SrPtGe (P213): theory against experiment

Lattice constant a
- calculated, r2SCAN: 6.626 Å
- experiment: 6.602 Å